trigonal NaInSe2 (space group P-3m1, No. 164) was studied in MS2, where its volume equals 24.0 Å³ per atom. When NaInSe2 (R-3m) is measured, the volume is 23.79 Å³/atom (diffraction).
Within HSE06, cubic Zr3SnH (space group Pm-3m, No. 221) is found to have a lowest optical phonon at the zone centre (negative if imaginary) of 146.0 cm⁻¹.
Within PBEsol, hexagonal SrCu2Al3 (space group P6/mmm, No. 191) is found to have a resistivity at 300 K of 10.4 μΩ cm.
cubic TiPtCu4 (space group F-43m, No. 216) (+1.5% shear strain between [110] and [001]) was studied in PBEsol, where its calculated band gap equals 0.00 eV.
Within r²SCAN, tetragonal MgY2InO (space group P4/mmm, No. 123) is found to have a density of 5.030 g/cm³, a mean distance to the nearest neighbour of 2.566 Å, a mean distance from Y to its 2 nearest neighbours of 2.337 Å and a mean distance from In to its 2 nearest neighbours of 2.515 Å.
orthorhombic Ta3TeS (space group Cmcm, No. 63) was studied in vdW-DF3-opt2, where its energy of formation equals -0.50 eV per atom.
WVGe2Si2 (space group Cm) was studied in r²SCAN, where its density equals 8.698 g/cm³, its mean distance to the nearest neighbour equals 2.584 Å, its lattice constant a equals 8.591 Å, its lattice constant b equals 3.236 Å, its lattice constant c equals 6.462 Å and its β of the conventional cell equals 112.0 °.
tetragonal Hf3Si2 (space group P4/mbm, No. 127) (-3% biaxial strain in the (110) plane) was studied in OFR2, where its density of states within about 0.2 eV of the Fermi level equals 0.656 states/eV per atom, its energy relative to the unstrained cell equals 30.50 meV/atom and its mean in-plane stress, positive in tension equals -9.391 GPa.
tetragonal NiAuIn4 (space group P4/mmm, No. 123) was studied in vdW-DF-cx (remark: doubtful), where its density of states within about 0.4 eV of the Fermi level equals 0.415 states/eV per atom.
orthorhombic Cs2Rb3AgO2Te (space group Pmm2, No. 25) was studied in MACE-MPA-0 (machine-learned potential), where its shear modulus (Hill average) equals 8.36 GPa, its Young's modulus (Hill average) equals 21.78 GPa, its highest zone-centre vibration of the computed cell equals 504.2 cm⁻¹, its energy of mixing from Cs5AgO2Te and Rb5AgO2Te in the P4/mmm structure equals 2.634 meV/atom, its Poisson's ratio (Hill average) equals 0.303 and its longitudinal speed of sound in a polycrystal equals 2.751 km/s.
Within PET-MAD-S 1.6 (machine-learned potential), cubic Ca6SnS8 (space group Fm-3m, No. 225) is found to have an energy of formation of -2.09 eV per atom.
Within SCAN+rVV10, Sn3Ge2CPb2 (space group R3m) (remark: doubtful: it includes the strain energy of another functional's geometry) is found to have an energy of mixing from Sn3Ge3Pb2 and Sn3C3Pb2 in the R3m structure of 139.8 meV/atom.
Within PBEsol, rhombohedral ordered SnS0.375Se0.125Te0.5 (space group R-3m, No. 166) is found to have a bulk modulus of 53 GPa.
Within rVV10, monoclinic ordered Zr2PSe1.5S0.5 (space group Pm, No. 6) (-0.75% uniaxial strain along [100]) is found to have a lowest optical phonon at the zone centre (negative if imaginary) of 86.33 cm⁻¹.
Within PET-OMAD-S+D3(BJ) (machine-learned potential), rhombohedral zinc silicon nitride (space group R-3m, No. 166) is found to have a bulk modulus of 265 GPa.
Within AM05, rhombohedral V4W (space group R-3m, No. 166) is found to have a density of states within about 0.2 eV of the Fermi level of 1.423 states/eV per atom.
monoclinic ordered PbSnS1.5Te0.5 (space group Cm, No. 8) was studied in vdW-DF2, where its volume equals 31.9 Å³ per atom.
Within HSE06, hexagonal ordered Hf0.5Ti0.5Zn2Al (space group P-6m2, No. 187) is found to have a calculated band gap of 0.00 eV.
triclinic ordered CuGa0.5Al0.5Se1.5S0.5 (space group P1, No. 1) was studied in HSE06, where its mean distance from S to its 4 nearest neighbours equals 2.306 Å.
Within Stillinger-Weber (force field), orthorhombic ordered Cd0.2Hg0.6Zn0.2Se (space group Imm2, No. 44) (at 4 GPa) is found to have a lowest optical phonon at the zone centre (negative if imaginary) of 38.10 cm⁻¹.
trigonal KSnAs (space group P3m1, No. 156) was studied in HSE06, where its volume equals 32.0 Å³ per atom. Measurements on KSnAs (P63mc) find a volume of 31.21 Å³/atom (diffraction).
Within r²SCAN, trigonal HfWS2Te2 (space group P3m1, No. 156) (remark: doubtful: it includes the strain energy of another functional's geometry) is found to have an energy of formation of -0.74 eV per atom.
trigonal InGa2AsSb2 (space group P3m1, No. 156) (-1.2% biaxial strain in the (0001) plane) was studied in PBEsol, where its calculated band gap equals 0.00 eV.
Cu2InGaS4 (space group I-4) (+5.4% shear strain between [001] and [110]) was studied in r²SCAN, where its lowest optical phonon at the zone centre (negative if imaginary) equals 75.60 cm⁻¹.